V6CN5 (space group Amm2) (on the lattice of Ta6CN5) was studied in HSE06, where its computed energy gap equals 0.00 eV.
AuScBa<sub>2</sub>O<sub>6</sub> (space group Fm-3m) was studied in PBEsol, where its heat of formation equals -2.19 eV/atom.
Cd4Hg2S4TeSe (space group P1) (+4.5% biaxial strain in the (001) plane) was studied in MACE-MPA-0 (machine-learned potential) (remark: without LO-TO splitting), where its highest-frequency Γ mode without LO–TO splitting equals 239 cm^-1.
Within rSCAN, YLaAl<sub>4</sub> (space group F-43m) is found to have a computed energy gap of 0.00 eV.
Within PBEsol, Ni<sub>2</sub>FeMn<sub>3</sub> (space group P4/mmm) (-1.5% biaxial strain in the (110) plane) is found to have a wavenumber of the lowest-lying optical phonon at the Brillouin zone centre (negative if imaginary) of 144.7 cm^-1.
Within PBEsol, alpha-RbN3 (space group I4/mcm) is found to have a mean electronic dielectric constant ε<sub>∞</sub> of 2.598, a long-wavelength index of refraction (isotropic average) of 1.612 and an optical anisotropy Δn (n<sub>e</sub> − n<sub>o</sub>) of -0.212.
Within N12, Mo3Pb (space group Pm-3n) is found to have a heat of formation of 0.39 eV/atom.
Within PET-OMAD-S (machine-learned potential), NbZrAs (space group I4/mmm) (+0.8% biaxial strain in the (001) plane) is found to have a wavenumber of the lowest-lying optical phonon at the Brillouin zone centre (negative if imaginary) of 95.42 cm^-1.
Within PET-OMat-S (machine-learned potential), Bi<sub>3</sub>AgS<sub>6</sub> (space group P-1) (+1.6% uniaxial strain along [010]) is found to have an E<sub>strain</sub> of 1.165 meV per atom and a uniaxial normal stress (compression negative) of 0.946 GPa.
GaAl3N4 (space group P3m1) was studied in DSH, where its computed smallest direct gap equals 5.377 eV. Experiment gives Al0.75Ga0.25N (alloy, wurtzite, P63mc) a band gap of 5.25 eV (film, 300 K, deep-UV photoluminescence).
CoRhBaSb<sub>2</sub> (space group I-4m2) was studied in TASK, where its net spin moment equals 0.38 μB per atom.
Within GLLB-SC, wurtzite zinc telluride (+1.12% shear strain between [1-100] and [11-20]) is found to have a computed energy gap of 1.95 eV. As measured, ZnTe (P63mc) has a band gap of 2.3 eV (nanostructure, micro-photoluminescence of single nanowires at room temperature).